DFT results

Within r2SCAN meta-GGA, tetragonal Ca3Pd2 (space group #127) is found to have an electronic density of states near the Fermi level (within about 0.4 eV) of 0.421 states/eV per atom.
rhombohedral Cs3PS3 (space group #160) was studied in DD-RSH-CAM, where its calculated largest energy gap near the Fermi level equals 4.336 eV and its calculated electronic gap between occupied and empty levels equals 4.336 eV.
Within r2SCAN meta-GGA, P substituting for Se (site 5 of 5) in Mg3Cd3Se5Te (space group P3m1) (1 in 20) (remark: doubtful: the moment doesn't fit the electron count, so bands are partly filled on this k-mesh) is found to have a total spin moment m_s of the cell of 0.556 μ_B and a maximum spin magnetic moment on a single atom of 0.245 μ_B.
A two-dimensional crystal of monoclinic Pt2Se3Te (space group #6) (1 ML) was studied in r2SCAN+D3(BJ), where its avg. NN distance r_NN equals 2.533 angstrom, its separation of the outermost nuclei along the surface normal equals 2.965 angstrom, its unit-cell parameter a equals 3.756 angstrom and its b equals 13.00 angstrom.
Co incorporated on the Ni sublattice in hexagonal Y5NiPb3 (space group #193) (1 of 4 replaced) was studied in DFT (PBEsol), where its energy of substitution equals 0.49 eV.
Experimentally, Sr2Nb2O7 (Cmc21) has a highest zone-centre phonon of 864.9 cm⁻¹ (300 K, Raman scattering). Within SevenNet-0 (machine-learned potential), monoclinic Sr2Nb2O7 (space group #12) (remark: without LO-TO splitting) is found to have a highest-frequency Γ mode without LO–TO splitting of 820 cm⁻¹.
The (001) face of monoclinic CuGaOS (space group #14) (8.8 Å slab) was studied in HSE06 hybrid DFT, where its avg. NN distance r_NN equals 2.016 angstrom, its vertical distance between the film's topmost and bottommost nuclei equals 9.353 angstrom and its minimum interatomic distance equals 1.768 angstrom.
A neutral V-on-Mn antisite (8-fold site) in Ti3VMn4 (space group P4/mmm) (32-atom cell) was studied in MS1 (remark: doubtful), where its electronic density of states near the Fermi level (within about 0.4 eV) equals 0.820 states/eV per atom, its spin polarization P close to the Fermi level equals -51.34 %, its total spin moment m_s of the cell equals 8.93 μ_B and its maximum spin magnetic moment on a single atom equals 1.959 μ_B.
The (110) surface of MgY2Sc (space group P4/mmm) (9.9 Å film) was studied in optPBE-vdW, where its workfunction equals 3.23 eV.
Within r2SCAN meta-GGA, Ru incorporated on the Zn sublattice in LiNbO3-type ZnSnO3 (space group #161) (1 of 8 replaced) is found to have an energy of substitution of 3.12 eV.
Within DFT (PBEsol), neutral interstitial C in monoclinic Zr4CO (space group #10) (relative to the pure elements, supercell of 24 atoms) is found to have an energy of formation of -1.92 eV.
The (010) face of monoclinic Hf2Ti3Ge4 (space group #14) (3.4 Å slab) was studied in PET-OMAD-S (machine-learned potential), where its specific surface energy equals 2.23 J/m^2.
The (110) face of monoclinic Ni7Zn3 (space group #12) (10.3 Å slab) was studied in HSE06 hybrid DFT, where its net spin moment equals 0.39 μB/atom.
Ta4RhGa (space group I422) was studied in HSEsol+SOC, where its electronic density of states near the Fermi level (within about 0.4 eV) equals 0.707 states/eV per atom.
Within DFT-LDA, the (110) face of tetragonal YInBi2 (space group #123) (8.8 Å slab) (remark: doubtful) is found to have an electronic density of states near the Fermi level (within about 0.2 eV) of 0.527 states/eV per atom.
Neutral antisite Sb on the P sublattice in orthorhombic Al3P2Sb (space group #44) (54 atoms per supercell) was studied in HSE06 hybrid DFT, where its calculated largest energy gap near the Fermi level equals 1.392 eV and its calculated electronic gap between occupied and empty levels equals 1.392 eV.
Within DFT (PBEsol), Cl incorporated on the Te sublattice (next to 2 Cd and 2 Zn) in tetragonal CdZn3Te4 (space group #115) (1 of 16 replaced) is found to have an energy of substitution of 0.50 eV.
Within r2SCAN meta-GGA, orthorhombic LaIrIn4 (space group #51) (remark: doubtful: the average over energy may be far from the value at the Fermi level itself, and can even change the other way) is found to have an electronic density of states near the Fermi level (within about 0.4 eV) of 0.398 states/eV per atom.
Within DFT (PBEsol), neutral antisite Ni on the Pt sublattice (next to 7 Al and 1 Ni) in orthorhombic Pt3NiCuAl7 (space group #38) (relative to the pure elements, supercell of 24 atoms) is found to have an energy of formation of 1.28 eV.
A thin film exposing the (10-11) face of MgSnP (thickness t ≈ 8 Å (ordered-cell indices), Ge substitution at the outermost Sn sites) was studied in SCAN+rVV10, where its electronic density of states near the Fermi level (within about 0.2 eV) equals 0.423 states/eV per atom.
Within r2SCAN+SOC, Mo incorporated on the Mg sublattice in trirutile-type MgBi2O6 (1 of 4 replaced) is found to have an energy of substitution of -0.26 eV.
Within HSE06 hybrid DFT, the (110) surface of TiTaNbIr (space group F-43m) (6.7 Å film) is found to have a calculated band gap E_g of 0.00 eV.
Within HSE06 hybrid DFT, the (001) face of cubic NbGe (space group #198) (10.2 Å slab) is found to have a workfunction of 4.08 eV.
A two-dimensional crystal of rhombohedral CrI3 (2L) was studied in MVS, where its electron affinity (EA) equals 5.26 eV.
Within HSE06 hybrid DFT, triclinic AuSbS2 (space group #2) is found to have a calculated E_g^dir of 2.153 eV and a harmonic mean of the directional hole effective masses of 0.495 m0.
A thin film exposing the (10-11) face of Cr2Pd2C (thickness t ≈ 7 Å (ordered-cell indices), Fe substitution at the outermost Cr sites) was studied in HSEsol, where its calculated band gap E_g equals 0.00 eV.
Within r2SCAN meta-GGA, the (10-10) face of trigonal Sn2NiF6 (space group #147) (15.2 Å slab) is found to have a specific surface energy of 0.05 J/m^2.
Sr incorporated on the Ba sublattice in hexagonal BaPtZn (space group #194) (1 of 8 replaced) was studied in vdW-DF3-opt1 (remark: doubtful), where its electronic density of states near the Fermi level (within about 0.4 eV) equals 0.394 states/eV per atom.
Within HSE06 hybrid DFT, F incorporated on the O sublattice (site 1 of 3) in rhombohedral LiBa5Nb4O15 (space group #166) (1 of 15 replaced) is found to have an electronic density of states near the Fermi level (within about 0.4 eV) of 0.169 states/eV per atom.
Mg incorporated on the Ag sublattice in cubic AgSnBi (space group #216) (1 of 8 replaced) was studied in HSE06 hybrid DFT (remark: doubtful: it includes the strain energy of another functional's geometry), where its energy of substitution equals -0.38 eV.
trigonal CsRbMgCrH6 (space group #156) was studied in LAK, where its maximum spin magnetic moment on a single atom equals 2.033 μ_B and its ΔE_mix vs. P-3m1 Cs2MgCrH6 and P-3m1 Rb2MgCrH6 equals 3.444 meV per atom.
orthorhombic In4GaAl2P7 (space group #44) was studied in TASK, where its calculated largest energy gap near the Fermi level equals 2.123 eV and its calculated electronic gap between occupied and empty levels equals 2.123 eV.